Calculated properties

| compound | space group | system | theory | result | lab value |
|---|---|---|---|---|---|
| alpha-quartz SiO2 | P3121 | - | PBEsol | theoretical minimum direct band gap 5.991 eV | SiO2 (P42/mnm): optical gap 8.75 eV (single crystal, 290 K, optical absorption threshold) |
| W6PtAl | Pm-3 | - | PBEsol | mean atomic volume 15.3 Å³/atom | - |
| AuCrTe2 | P-3m1 | - | PET-OMat-S (machine-learned potential) | mean atomic volume 23.7 Å³/atom | - |
| ordered Sn0.25Si0.25Ge0.5 | R3m | -3% biaxial strain in the (0001) plane | r²SCAN | density of states within about 0.2 eV of the Fermi energy 0.084 states/eV per atom | - |
| GaCl3 | - | sheet | HSE06 | E_vac − E_CBM 3.65 eV | - |
| RbAgF3 | Pm-3m | started as Cmmm | LDA | B0 82 GPa | - |
| Sr2Zn3As2O2 | I4/mmm | - | r²SCAN | E_f -1.49 eV atom⁻¹ | - |
| ε-InSe | P-6m2 | -1% biaxial strain in the (0001) plane | PBE+D3(BJ) | theoretical bandgap energy 0.50 eV | unstrained InSe (P-6m2): band gap 1.31 eV (4 K, near-band-edge photoluminescence peak) |
| K2Sr8Si3S5 | Fmm2 | at 0.5 GPa | r²SCAN | largest Sr–ligand distance in the first coordination shell 3.182 Å; dilatation ΔV/V -2.014 % | - |
| ordered Al0.5In0.5N | Cm | - | PBEsol | theoretical minimum direct band gap 1.802 eV | Al0.5In0.5N (alloy, wurtzite, P63mc): optical gap 2.56 eV (film, sputtered on sapphire, degenerate n-type 10^20-10^21 cm-3, Burstein-Moss shifted) |
| HfSSe | - | atomically thin sheet, -1.6% uniaxial strain along a shortest lattice vector | SevenNet-0 (machine-learned potential) | frequency of the lowest Γ-point optical mode (negative values denote imaginary frequencies) 52.14 cm-1 | - |
| MgZn3Cd2O6 | Cm | +1% biaxial strain in the (100) plane | PW91 | CBM effective mass 0.14 m_e | - |